According to DFT-r2SCAN, Bi₂Mg₂Ca (P-3m1, #164) (-0.5% strain applied along the [1-100] axis) has a theoretical direct band gap of 1.155 eV.
According to DFT-PBEsol, SrBaO₂ (P4/mmm, #123) has an a-axis length of 3.790 Å, a c-axis length of 5.354 Å, a volumetric mass density of 5.548 g/cc, an average nearest-neighbour interatomic distance of 2.677 Å, a shortest Ba nearest-neighbour distance of 2.677 Å and a longest Ba–neighbour distance in the first coordination sphere of 2.680 Å.
According to DFT-PBEsol, PbSrF4 (R-3m) has an ε(0) of 16.0.
In the lab, Fe (Im-3m) shows a C12 of 141 GPa (α, bcc, single crystal, 298 K), a C44 of 112 GPa (bcc, single crystal, 298 K), an ordered moment of 2.175 μB (α, for Fe, 300 K, spin moment), a Poisson's ratio of 0.28 (α, bcc), a longitudinal speed of sound of 5920 m/s (acoustic wave velocities) and a transverse speed of sound of 3.26 km/s. At the DFT-PBE level, alpha-Fe shows a C12 of 146.2 GPa, a C44 of 100.2 GPa, a largest local spin magnetic moment μ_spin of 2.166 μ_B, a Poisson's ratio (Hill) of 0.306, a polycrystalline P-wave velocity of 6.091 km/s and a shear sound speed (polycrystalline) of 3.222 km/s.
Experimentally, unstrained InAs (F-43m) has a highest zone-centre phonon of 215 cm⁻¹ (polycrystal, far-infrared reflectivity). At the GFN1-xTB (tight binding) level, rock-salt InAs (ε_biax = +1.6% in the (111) plane) (remark: without LO-TO splitting) shows a maximum zone-center phonon frequency (no LO-TO splitting) of 211 cm⁻¹.
Experimentally, unstrained Ti3C2Si (P63/mmc) has a volume of 11.89 Å³/atom (diffraction). At the DFT-PBE level, Ti3C2Si (P63/mmc) (-0.75% biaxial strain in the (11-20) plane) shows a cell volume per atom of 12.0 Å³/atom.
At the DFT-r2SCAN level, Al₂GaSb₂As (P3m1, #156) (ε_biax = +3% in the (10-10) plane) shows a cell volume per atom of 28.2 Å³/atom.
At the DFT-PBEsol level, Ta3SbO10 (P4mm) (at 3 GPa) shows an a-axis length of 5.262 Å, a c-axis length of 9.267 Å, a volumetric mass density of 5.337 g/cc, an average nearest-neighbour interatomic distance of 1.892 Å, a shortest O nearest-neighbour distance of 1.850 Å and a longest O–neighbour distance in the first coordination sphere of 1.924 Å.